Calculated properties

HSE gives tetragonal Ta$_{3}$Ni$_{4}$ (space group #139) (under biaxial strain of +1.6% in the (110) plane, other dimensions fixed) a computed bandgap of 0.0 eV.
evGW0@r²SCAN gives hexagonal Xe (space group #194) a computed bandgap of 10.1 eV. Experimentally, Xe (Fm-3m) has a band gap of 9.3 eV (exciton series limit in absorption and reflection).
HSE gives ZrPt5Ag2 (space group I4/mmm) a computed bandgap of 0.0 eV.
r²SCAN+D3(BJ) gives trigonal MoReS$_{4}$ (space group #164) (at 0.5 GPa) a computed bandgap of 0.0 eV.
GGA-PBEsol predicts that monoclinic Pb$_{2}$Hf$_{2}$ZrO$_{8}$ (space group #12) has a computed bandgap of 3.3 eV.
HSE predicts that trigonal SnCdSe$_{2}$ (space group #156) has a computed bandgap of 0.8 eV.
SOGGA predicts that hexagonal V$_{4}$InAlC$_{2}$ (space group #187) (at 6 GPa) has a computed bandgap of 0.0 eV.
HSE06+D3(BJ) gives rhombohedral Ag$_{2}$SnCl$_{6}$ (space group #148) (under biaxial strain of -3% in the (0001) plane, other dimensions fixed) a computed bandgap of 3.3 eV.
HISS gives hexagonal BaAu$_{2}$Si (space group #194) a computed bandgap of 0.0 eV.
HSE predicts that SrIrNi (space group Imma) (-1.6% uniaxial strain along [100]) has a computed bandgap of 0.0 eV.
HSE06+D3(BJ) gives In2Ga2Te3Se3 (space group Cm) (on the lattice of In2Ga2Te3S3) a computed bandgap of 1.1 eV.
GGA-PBEsol gives cubic Pd$_{3}$Hf (space group #221) a computed bandgap of 0.0 eV.
BLYP predicts that trigonal CaCd$_{5}$As$_{4}$ (space group #164) (same cell size and shape as CaMg$_{5}$As$_{4}$) has a computed bandgap of 0.0 eV.
HSEsol predicts that orthorhombic La$_{2}$NiSb (space group #62) (-1% uniaxial strain parallel to [001]) has a computed bandgap of 0.0 eV.
LDA gives rock-salt InSe (space group #225) (at 1.5 GPa) a computed bandgap of 0.0 eV. Measurements on InSe (phase not stated) at ambient pressure find a band gap of 1.26 eV.
GGA-PBEsol gives monoclinic Pd$_{3}$Fe$_{7}$ (space group #12) (antiferromagnetic order between adjacent (010) planes) a computed bandgap of 0.0 eV.